Calculated properties

Cd2SSe in R-3m (-0.8% biaxial strain in the (0001) plane) was studied in PET-OMat-S (machine-learned potential), where its volume equals 22.1 Å³/atom.
Experiment gives NaBr (Fm-3m) a band gap of 7.5 eV (NaCl structure). Within GW (G₀W₀@PBE), rock-salt NaBr is found to have a calculated smallest direct gap of 6.549 eV.
Within SevenNet-0 (machine-learned potential), MnFeNi6 in P4/mmm (at 2.5 GPa) is found to have a volume of 11.0 Å³/atom.
AgGaOS in P3m1, no. 156 (under an applied pressure of 5 GPa) was studied in DFT (PBE), where its density of states within about 0.2 eV of the Fermi level equals 0.345 states/eV per atom.
ZrSiC2 in P63mc, no. 186 was studied in SevenNet-l3i5+D3(BJ) (machine-learned potential) (remark: doubtful: the cell is unstable against strain in DFT), where its shear modulus (Hill average) equals 41.28 GPa, its Young's modulus (Hill average) equals 112.5 GPa, its elastic constant C11 equals 243.3 GPa, its elastic constant C12 equals 103.1 GPa, its elastic constant C13 equals 77.36 GPa and its elastic constant C33 equals 223.5 GPa.
In experiments on In2O3 (Ia-3), the band gap is 2.7 eV (cubic bixbyite, single crystal, photoemission). bixbyite In2O3 was studied in hybrid DFT (HSE06), where its calculated smallest direct gap equals 2.601 eV.
Within DFT (PBEsol), Ba2TiRuO6 in P4/mmm, no. 123 ((001) biaxial strain, ε = -1%) is found to have a volume of 12.4 Å³/atom.
Within DFT (PBE), Y2SiGeO7 in Cm, no. 8 is found to have a hole mass (harmonic mean over directions) of 2.982 m_e.
Within vdW-DF-C09, Au8In3Bi in P-6m2, no. 187 (remark: doubtful) is found to have a density of states within about 0.4 eV of the Fermi level of 0.307 states/eV per atom.
In experiments on Si0.5Ge0.5 (alloy, amorphous), the optical gap is 1.43 eV (film, hydrogenated a-Si,Ge:H, about 50 at.% Ge, magnetron sputtered, Tauc plot). SiGe in P3m1, no. 156 was studied in GW (G₀W₀@PBE), where its calculated band gap equals 0.85 eV.
SiTe2 in Ibam, no. 72 was studied in PET-MAD-S 1.6+D3(BJ) (machine-learned potential), where its lowest optical phonon at the zone centre (negative if imaginary) equals 38.32 cm⁻¹.
Within DFT (PBEsol), CuIn2Sn2 in C2/c, no. 15 (-4.5% [010] uniaxial strain, lateral dimensions fixed) is found to have an energy relative to the unstrained cell of 18.80 meV/atom.
MoReTe4 in P-6m2, no. 187 was studied in DFT-LDA, where its density of states within about 0.2 eV of the Fermi level equals 0.664 states/eV per atom, its spin polarisation near the Fermi level equals 6.60 % and its largest spin moment on one atom equals 0.171 μB.
Experiment gives Sb2O4 (phase not stated) a formation enthalpy of -895.81 kJ/mol (298 K). Within MS2, SbO2 in I41/amd, no. 141 (remark: doubtful: it includes the strain energy of another functional's geometry) is found to have an energy of formation of -1.32 eV/atom.
Rb2MnS2 in Ibam, no. 72 (lattice fixed to that of Rb2MnSe2) was studied in rVV10, where its net moment equals 1.00 μB/atom.
Within DFT (PBEsol), Ba2FeNbO6 in P4/mmm (+2% biaxial strain in the (001) plane) is found to have a lattice constant a of 4.074 Å, a lattice constant c of 8.085 Å, a density of 6.428 g/cm³, a mean distance to the nearest neighbour of 2.154 Å, a shortest distance from Nb to its first shell of neighbours of 1.947 Å and a longest distance from Nb to its first shell of neighbours of 2.037 Å.
Within GFN1-xTB (tight binding), W4Se7Te in Pm, no. 6 ((001) biaxial strain, ε = -0.8%) is found to have an energy relative to the unstrained cell of 1.475 meV/atom and a mean in-plane stress, positive in tension of -1.571 GPa.
Zr4Cr3N7 in C2/m was studied in DFT-LDA, where its net moment equals 0.53 μB/atom.
Within DFT-LDA, Pd4GeSi3 in Pm, no. 6 (lattice fixed to that of Ni4GeSi3) is found to have a mean distance to the nearest neighbour of 2.308 Å and a mean distance from the Pd site to its 10 nearest neighbours of 2.468 Å.
Lu3Si2F in P-4m2 was studied in DFT (PBEsol), where its density of states within about 0.2 eV of the Fermi level equals 0.789 states/eV per atom.
Within DFT (r2SCAN), Pb2SSe in C2/m, no. 12 (under biaxial strain of +3% in the (001) plane, other dimensions fixed) is found to have a mean distance to the nearest neighbour of 3.051 Å, a shortest distance from S to its first shell of neighbours of 3.034 Å and a longest distance from S to its first shell of neighbours of 3.096 Å.
EuMnCoAs2 in I-4m2, no. 119 (+2.4% [110] uniaxial strain, lateral dimensions fixed) was studied in DFT (PBEsol), where its largest spin moment on one atom equals 6.680 μB, its energy relative to the unstrained cell equals 6.387 meV/atom and its uniaxial stress, positive in tension equals 5.128 GPa.
Within DFT (PBE), Al3As2PO12 in C2, no. 5 is found to have a mean electron mass of 0.65 m_e.
CdZnTe2 in Pmn21, no. 31 was studied in PBE+D3, where its volume equals 31.2 Å³/atom.